Q: What does rVV10 give for orthorhombic C$_{5}$H$_{3}$Cl$_{2}$N [Fmm2, No. 42]?
A: The formation energy per atom is -0.13 eV per atom.

Task: estimate the DFT (r2SCAN) result for Ca4RhGa3 [Pmm2].
Answer: formation energy per atom -0.54 eV per atom

Task: estimate the MACE-MPA-0 (machine-learned potential) result for tetragonal Mn$_{14}$CrCo [P4/mmm, No. 123].
Answer: formation energy per atom 0.00 eV per atom

Task: estimate the DFT (PBEsol) result for orthorhombic InSb$_{3}$Se$_{2}$Te$_{4}$ [Imm2, No. 44].
Answer: formation energy per atom -0.07 eV per atom

Task: estimate the DFT (PBEsol) result for orthorhombic In$_{3}$B$_{2}$As$_{5}$ [Imm2, No. 44].
Answer: formation energy per atom 0.08 eV per atom

Q: What does PBEsol+D3(BJ) give for K2CdCl4 [C2/m]?
A: The formation energy per atom is -1.99 eV per atom.

Q: What does RPA@r2SCAN give for cubic Pb$_{2}$HfTiO$_{6}$ [Fm$\bar{3}$m, No. 225]?
A: The formation energy per atom is -2.60 eV per atom.

Q: What does PBEsol+D3(BJ) give for tetragonal UAsSb [P4/nmm, No. 129] (remark: doubtful: it includes the strain energy of another functional's geometry)?
A: The formation energy per atom is -0.40 eV per atom.

Q: What does PET-OMAD-S (machine-learned potential) give for tetragonal YZnGa$_{2}$ [P4/nmm, No. 129]?
A: The formation energy per atom is -0.40 eV per atom.

Q: What does MACE-MPA-0 (machine-learned potential) give for ErCr2Ga2 [I4/mmm]?
A: The formation energy per atom is -0.06 eV per atom.

Task: estimate the PET-MAD-S 1.6 (machine-learned potential) result for orthorhombic Mg$_{2}$Pb$_{2}$ZnSe$_{5}$ [Imm2, No. 44].
Answer: formation energy per atom -0.87 eV per atom

Task: estimate the DFT (PBEsol) result for cubic MgZn$_{3}$S$_{4}$ [P$\bar{4}$3m, No. 215].
Answer: formation energy per atom -0.97 eV per atom

Q: What does r2SCAN+SOC give for SrPbBi2 [P4/mmm]?
A: The formation energy per atom is -0.51 eV per atom.

Task: estimate the PET-OMAD-S (machine-learned potential) result for rhombohedral Ti$_{3}$WC$_{2}$N$_{2}$ [R$\bar{3}$m, No. 166].
Answer: formation energy per atom -1.24 eV per atom

Q: What does DFT (r2SCAN) give for cubic AgSbF$_{6}$ [Fm$\bar{3}$m, No. 225]?
A: The formation energy per atom is -2.23 eV per atom.

Task: estimate the DFT (r2SCAN) result for MnNiSn4 [P4/mmm] (remark: not the ground state).
Answer: formation energy per atom 0.02 eV per atom

Q: What does BEEF-vdW give for trigonal MoSnS$_{2}$Te$_{2}$ [P$\bar{3}$m1, No. 164]?
A: The formation energy per atom is -0.19 eV per atom.

Task: estimate the hybrid DFT (HSE06) result for CsKSe [P4/nmm].
Answer: formation energy per atom -1.18 eV per atom

Q: What does SCAN+rVV10 give for orthorhombic SrCoAl$_{2}$ [Cmcm, No. 63] (remark: doubtful: it includes the strain energy of another functional's geometry)?
A: The formation energy per atom is -0.26 eV per atom.

Task: estimate the PET-MAD-S 1.6 (machine-learned potential) result for CsNa2CdF5 [Immm].
Answer: formation energy per atom -2.76 eV per atom

Q: What does DFT (LDA) give for orthorhombic La$_{2}$NiSn [Pnma, No. 62] (remark: doubtful: it includes the strain energy of another functional's geometry)?
A: The formation energy per atom is -0.58 eV per atom.

Q: What does DFT (PBEsol) give for MnB [I41/amd]?
A: The formation energy per atom is -0.54 eV per atom.
Experimentally, MnB (Pnma) has a formation enthalpy of -75.31 kJ/mol (298 K).

Task: estimate the DFT (PBEsol) result for AlB2-type TaB$_{2}$.
Answer: formation energy per atom -0.70 eV per atom
Measurements on TaB2 (P6/mmm) find a formation enthalpy of -51.7 kcal/mol (298 K).

Q: What does rSCAN give for monoclinic Mg$_{2}$CdO$_{3}$ [P2/m, No. 10] (remark: doubtful: it includes the strain energy of another functional's geometry)?
A: The formation energy per atom is -2.34 eV per atom.

Task: estimate the MACE-MPA-0 (machine-learned potential) result for rhombohedral LiN$_{3}$ [R$\bar{3}$m, No. 166].
Answer: formation energy per atom -0.23 eV per atom
Experiment gives LiN3 (C2/m) a formation enthalpy of 10.8 kJ/mol (298 K).

Task: estimate the DFT (r2SCAN) result for orthorhombic CoNi$_{3}$Cu$_{4}$ [Cmm2, No. 35].
Answer: formation energy per atom 0.09 eV per atom

Q: What does DFT (PBEsol) give for AlB4As5 [Imm2]?
A: The formation energy per atom is 0.01 eV per atom.

Q: What does r2SCAN+rVV10 give for tetragonal Au$_{2}$Bi$_{2}$ZrO$_{4}$Se$_{2}$ [I4/mmm, No. 139] (remark: doubtful: it includes the strain energy of another functional's geometry)?
A: The formation energy per atom is -1.44 eV per atom.

Q: What does DFT (r2SCAN) give for Y3LuTe2SeS [Pm] (remark: doubtful: it includes the strain energy of another functional's geometry)?
A: The formation energy per atom is -1.80 eV per atom.

Q: What does hybrid DFT (HSE06) give for rhombohedral Cu$_{6}$Sn [R$\bar{3}$m, No. 166] (remark: doubtful: it includes the strain energy of another functional's geometry)?
A: The formation energy per atom is 0.01 eV per atom.

Q: What does HSE06+D3(BJ) give for hexagonal ZrTe$_{2}$ [P6$_{3}$mc, No. 186] (remark: doubtful: it includes the strain energy of another functional's geometry)?
A: The formation energy per atom is -1.00 eV per atom.
Experimentally, ZrTe2 (P-3m1) has a formation enthalpy of -294.1 kJ/mol (powder, 298.15 K, fluorine combustion calorimetry).

Task: estimate the hybrid DFT (HSE06) result for tetragonal Ba$_{4}$PbBr$_{10}$ [I4/m, No. 87].
Answer: formation energy per atom -2.21 eV per atom